DFT results

With r2SCAN, we obtain for YRh6Ge4 (P-6m2) a cell volume per atom of 15.4 A^3/atom. Calculations on CuV<sub>2</sub>Si<sub>2</sub> (P4/mbm, #127) with SevenNet-0 (machine-learned potential) yield a cell volume per atom of 12.5 A^3/atom. With PET-OMat-S (machine-learned potential), we obtain for Sr<sub>3</sub>CoPtO<sub>6</sub> (R-3c, #167) a cell volume per atom of 14.0 A^3/atom. Calculations on Pd<sub>2</sub>Zn<sub>3</sub> (P-3m1, #164) (biaxially strained by +3% in the (0001) plane) with SevenNet-0 (machine-learned potential) yield a cell volume per atom of 17.2 A^3/atom. With PBEsol, we obtain for CsTlTcFCl<sub>5</sub> (P4mm, #99) a cell volume per atom of 25.9 A^3/atom. Calculations on HfVO4 (C2/m) (+1.6% biaxial strain in the (001) plane) with r2SCAN yield a cell volume per atom of 13.2 A^3/atom. Calculations on Ni<sub>2</sub>PdIn<sub>2</sub> (P3m1, #156) with PBEsol yield a cell volume per atom of 16.1 A^3/atom. With HSE06, we obtain for Cs<sub>2</sub>AuBi (Cmcm, #63) (biaxially strained by -1.5% in the (100) plane) a cell volume per atom of 44.4 A^3/atom. Calculations on MoFe2B4 (Immm) (-1% biaxial strain in the (001) plane) with PBEsol yield a cell volume per atom of 8.0 A^3/atom. Experimentally, unstrained MoFe2B4 (Immm) has a volume of 8.47 Å³/atom (diffraction). With r2SCAN, we obtain for KPbTa2O6 (Fm-3m) (ε_[110] = +2%, uniaxial) a cell volume per atom of 13.1 A^3/atom. With HSE06, we obtain for Sc<sub>2</sub>PdSi<sub>2</sub> (C2/m, #12) a cell volume per atom of 17.2 A^3/atom. With AM05, we obtain for antiperovskite Co<sub>4</sub>N a cell volume per atom of 9.8 A^3/atom.